Crystal  Space group  Functional  Volume [Å³ per atom]  measured
RbMnF4  R-3  GGA-PBE  17.9  RbMnF4 (P21/c): volume = 15.33 Å³/atom (293 K, diffraction)
NiBe5  F-43m  r²SCAN  8.1  -
NaInI4  P21/c  r2SCAN+rVV10  41.0  volume = 42.34 Å³/atom (diffraction)
TaMnSi  Pnma  GGA-PBE  14.0  -